Simulation summary

W2MoO9 in Cmmm, orthorhombic by DFT-PBE => cell volume per atom 14.0 Å³ per atom
Li2NbBiO6 in R3, rhombohedral by optB88-vdW => cell volume per atom 12.0 Å³ per atom
Rh2Cu3Al3 in P-6m2 by SevenNet-l3i5 (machine-learned potential) => cell volume per atom 14.8 Å³ per atom
Ga2AlN3 in P3m1, trigonal, P3m1-ordered, unlike-pair fraction 17% by MACE-MPA-0 (machine-learned potential) => cell volume per atom 11.3 Å³ per atom
MgZn5Se6 in R3, rhombohedral by MACE-MPA-0 (machine-learned potential) => cell volume per atom 24.3 Å³ per atom
ordered AlP0.25As0.5Sb0.25 in Pm, monoclinic, (010) biaxial strain, ε = -1.5% by GFN1-xTB (tight binding) => cell volume per atom 21.9 Å³ per atom
SnO in Fm-3m by DFT (r2SCAN) => cell volume per atom 16.3 Å³ per atom [experimental value: SnO (P4/nmm): volume 18.13 Å³/atom (296 K, diffraction)]
ZnS in P63/mmc by DFT-PBEsol => cell volume per atom 22.8 Å³ per atom [experimental value: ZnS (4-layer polytype, P63mc): volume 19.81 Å³/atom (diffraction)]
Cu2Al3 in P-3m1, +1.6% biaxial strain in the (0001) plane by DFT (LDA) => cell volume per atom 14.6 Å³ per atom
GeScSbS4 in I-4m2, tetragonal by SevenNet-l3i5 (machine-learned potential) => cell volume per atom 22.1 Å³ per atom
InGaSe2Te in R3m, rhombohedral by DFT (LDA) => cell volume per atom 23.9 Å³ per atom
rock-salt ZrN by SCAN => cell volume per atom 12.0 Å³ per atom [experimental value: volume 11.99 Å³/atom (diffraction)]
TaNbN2 in Imm2 by DFT-PBE => cell volume per atom 10.9 Å³ per atom
AgAu2Sn in Pmm2, orthorhombic, uniaxially strained by +1.2% along [010] by DFT (r2SCAN) => cell volume per atom 19.0 Å³ per atom
AgCu2Al in Fm-3m, cubic by DFT (r2SCAN) => cell volume per atom 13.8 Å³ per atom
PbSnO2S in P4/mmm, tetragonal, under 3 GPa pressure by PET-OMAD-S (machine-learned potential) => cell volume per atom 16.4 Å³ per atom